Computed values

Crystal  Space group  Theory  Remark  Result  experiment
Fr2PtSe2  Immm  HSE06  -  calculated VBM–CBM gap 1.9 eV  -
Cu2F9K3Ni  C2  r²SCAN+U  -  average Bader volume of K 17.4 Å^3; average Bader volume of Cu 8.6 Å^3; average Bader volume of Ni 8.5 Å^3; average Bader volume of F 13.2 Å^3  -
CuF6NaNi  P-31c  r²SCAN+U  -  heat of formation -2.2 eV per atom  -
PSc2Sn  Cmcm  r2SCAN  -  average Bader volume of Sc 11.9 Å^3; average Bader volume of Sn 31.4 Å^3; average Bader volume of P 30.7 Å^3  -
CaCs2O7V2  P2_1/c  r²SCAN shifted to the HSE06 gap  -  RI (long-wavelength limit) 1.83; ion-clamped dielectric constant 3.36; optical constant n at 589 nm 1.87; zero-frequency electronic birefringence Δn(0) 0.096; optical anisotropy Δn (589 nm) 0.102; Abbe number V_d 30  -
LaN5Si3  P2_12_12_1  HSE06  -  calculated minimum direct band gap 4.80 eV; calculated energy gap including spin-orbit interaction 4.72 eV  optical gap = 4.5 eV (as the onset of absorption, at an unstated temperature, by diffuse reflectance)
Ga3I6Na2Tl  C2/m  r²SCAN+rVV10  -  minimum Ga–I interatomic distance 3.12 Å; minimum Na–I interatomic distance 3.17 Å; minimum Tl–I interatomic distance 3.39 Å  -
Cr2Li5N5  P-1  r2SCAN  -  minimum Cr–N interatomic distance 1.66 Å; minimum Li–N interatomic distance 1.99 Å  -
CoGaO6Te  P4_2nm  r²SCAN+U  -  calculated dE_g^dir/d ln V -4.25 eV; modulus of hydrostatic compression 226 GPa  -
Au3KSSe  P3m1  r²SCAN+rVV10  -  m_e* (∥ ab) 0.34 m0; electron effective mass m_e* along the c direction 0.99 m0  -
CoRh3V2  Cmmm  r2SCAN  -  maximum ρλ over the transport axes 13.5 ×10⁻¹⁶ Ω m²; transport spin polarization P_t 6 %  -
Na2CaMg(PO4)2  P21/c  r²SCAN shifted to the HSE06 gap  -  photon energy at which the direct absorption coefficient reaches 1 μm⁻¹ 7.98 eV; calculated blueshift of the absorption onset from the bandgap 0.80 eV; photon energy at which the direct absorption coefficient reaches 10 μm⁻¹ 8.68 eV; absorption coefficient at 589 nm from direct transitions 0.00 per μm; ideal solar cell efficiency η (thickness L = 0.5 μm, direct absorption) 0.0 %  -
CGaNbSc  P-6m2  r2SCAN  -  mean atoms-in-molecules (AIM) charge on Sc 1.57 e; mean atoms-in-molecules (AIM) charge on Nb 1.35 e; mean atoms-in-molecules (AIM) charge on Ga -0.91 e; mean atoms-in-molecules (AIM) charge on C -2.00 e  -
Au3KSn3  Pmmn  r2SCAN  -  L* 84; a* 2; CIELAB b* (+ yellow, − blue) 0.00; chroma C* 2  -
TiZnSn  Amm2  r2SCAN  -  unscreened intraband plasma energy 3.69 eV; smallest principal value of unscreened ħω_p 3.25 eV; lowest bulk plasmon energy 15.11 eV; solar absorptance of an opaque sample 46 %; fraction of daylight transmitted by a 10-nm-thick film 21 %; hyperbolic bandwidth 0.00 eV  -
Hf2N2O  C2/m  r2SCAN  -  m_h* (27° from c*) 0.79 m0; m_h* (∥ b) 1.0 m0; effective hole mass m_h parallel to [10−1] 2.0 m0  -
Pd5Te7  C2/m  r2SCAN  -  interband imaginary permittivity ε″ at 3 eV 6.7; interband imaginary permittivity ε″ at 5 eV 5.5  -
NiO6WZn2  P2_1/c  r²SCAN+U  -  net magnetization 0.0 μB per atom  -
Mg4In4Sn5  I4/m  r2SCAN  elastically unstable  C16 -3.5 GPa  -
BaNi2Sb2  I4/mmm  r2SCAN  -  Drude plasma energy ħΩ_p 4.07 eV; root mean square (RMS) electron velocity on the Fermi surface 5.22 ×10⁵ m/s; interconnect figure of merit ρλ 16.1 ×10⁻¹⁶ Ω m²; lowest Drude plasma frequency 3.91 eV; maximum Drude plasma frequency 4.14 eV; ρλ product along the best axis 15.1 ×10⁻¹⁶ Ω m²  -
Ba2S4Zr  P2_1/m  HSE06  -  calculated minimum direct band gap 3.30 eV; calculated energy gap including spin-orbit interaction 3.30 eV  -
MgO6PaSb  P-31c  r²SCAN + spin-orbit coupling  -  VB spin splitting 0.00 meV; valence-band linear Rashba/Dresselhaus spin-splitting coefficient 0.00 eV Å; spin splitting Δ_CB 0.00 meV; CB spin-splitting coefficient α 0.00 eV Å  -
Ag3Al5  Amm2  r2SCAN  -  reflectance at a wavelength of 450 nm 76 %; reflectance at a wavelength of 550 nm 76 %; reflectance at a wavelength of 633 nm 79 %; reflectance at a wavelength of 650 nm 80 %  -
B4Ir5Ru  C2/m  r2SCAN  -  mean atoms-in-molecules (AIM) charge on Ru 0.20 e; mean atoms-in-molecules (AIM) charge on Ir -0.25 e; mean atoms-in-molecules (AIM) charge on B 0.26 e  -